Simulation summary

| Formula | Space group | Case | Method | Remark | Result | lab value |
|---|---|---|---|---|---|---|
| P | No. 166 | at 2 GPa | LDA | doubtful: the gap is so narrow that the bands may be inverted | hole mass (harmonic mean over directions) 0.630 m_e | P (black phosphorus, Cmce) at ambient pressure: hole mass = 0.146 m_e (single crystal, cyclotron mass, field perpendicular to bc plane, 1.3-3.2 meV, cyclotron resonance) |
| Pd2InSn | No. 123 | - | MACE-MPA-0 (machine-learned potential) | - | lowest optical phonon at the zone centre (negative if imaginary) 42.22 cm⁻¹ | - |
| InGa2P2Sb | No. 44 | +1% biaxial strain in the (010) plane | PET-OMAD-S (machine-learned potential) | - | volume 24.5 Å³/atom | - |
| EuOH | No. 166 | - | PBEsol | - | density 7.080 g/cm³; mean distance to the nearest neighbour 2.301 Å; lattice constant a 3.823 Å; lattice constant c 18.79 Å; mean distance from the H site to its 10 nearest neighbours 2.551 Å | - |
| ScGa2BN4 | R3m | on the lattice of ScAl2BN4 | HSE06 | - | calculated smallest direct gap 3.756 eV; hole mass (harmonic mean over directions) 0.653 m_e | - |
| Cr4GaTe4Se4 | No. 216 | - | MS1 | doubtful: the run may have ended in a false, metastable or unconverged electronic or spin state | volume 21.7 Å³/atom | - |
| W3NbAl2N2 | P3m1 | - | PBEsol | - | volume 12.9 Å³/atom | - |
| PtAs2O2 | No. 166 | - | r2SCAN+rVV10 | doubtful | density of states within about 0.2 eV of the Fermi level 0.328 states/eV per atom | - |
| TaMoS2Se2 | - | 2D form, +1% uniaxial strain along a shortest lattice vector | r²SCAN | - | transverse strain in the plane -0.260 % | - |
| TiNi2Sb | No. 225 | - | vdW-DF-C09 | doubtful: it includes the strain energy of another functional's geometry | formation energy -0.33 eV/atom | - |
| Sr6Pt2Au | No. 162 | +1.2% biaxial strain in the (0001) plane | r²SCAN | - | lattice constant a 7.620 Å; lattice constant c 7.073 Å; density 5.196 g/cm³; mean distance to the nearest neighbour 3.042 Å; shortest distance from Sr to its first shell of neighbours 3.023 Å; longest distance from Sr to its first shell of neighbours 3.189 Å | - |
| Ge4SeTe3 | No. 8 | - | PBEsol | - | volume 25.0 Å³/atom | - |
| O | No. 139 | at 4 GPa, started as Fmmm | r2SCAN+D3(BJ) | doubtful: the cell's symmetry or starting geometry may have kept it from a lower structure | lattice constant a 2.310 Å; lattice constant c 7.064 Å; density 2.820 g/cm³; mean distance to the nearest neighbour 1.218 Å; shortest distance from O to another atom 1.218 Å | O2 (solid) at ambient pressure: density = 1.366 g/cm³ (50 K) |
| PtCuNi | No. 156 | - | EAM (force field) | - | lowest optical phonon at the zone centre (negative if imaginary) 43.17 cm⁻¹ | - |
| LaPtGa2 | No. 63 | - | BEEF-vdW | - | volume 21.9 Å³/atom | - |
| In5Ga3P4As4 | No. 8 | +1% biaxial strain in the (010) plane | PBEsol | - | volume 24.9 Å³/atom | - |
| TiPt2Se3Te3 | No. 156 | on the lattice of HfPt2Se3Te3 | rev-vdW-DF2 | - | density of states within about 0.2 eV of the Fermi level 0.339 states/eV per atom | - |
| Tl2SeCl4Br2 | No. 139 | +1.5% biaxial strain in the (001) plane | LDA | - | calculated smallest direct gap 2.418 eV | - |
| C9H4Cl3IO | No. 2 | at 3 GPa | rVV10 | - | calculated band gap 3.02 eV | - |
| Tb2O3 | No. 164 | +2% biaxial strain in the (0001) plane | PBEsol | doubtful: the cells may be in different spin or electronic states, so their differences needn't come from the stated change | density of states within about 0.2 eV of the Fermi level 2.467 states/eV per atom; energy relative to the unstrained cell 6.275 meV/atom | - |
| WCo2Zn | No. 123 | -2.4% biaxial strain in the (001) plane, other dimensions held | LAK | - | calculated band gap 0.00 eV | - |
| Li2PbSnS2Se2 | P-42m | P2 order with 67% unlike pairs | HLE16 | - | calculated band gap 2.14 eV | - |
| Ag3AsO4 | No. 218 | - | PBEsol | - | calculated band gap 0.00 eV | band gap = 1.55 eV (powder, diffuse reflectance) |
| CuHg2AlTe4 | No. 31 | -3% uniaxial strain along [100], other dimensions held | GW (G0W0@HSE06) | - | calculated band gap 0.93 eV | - |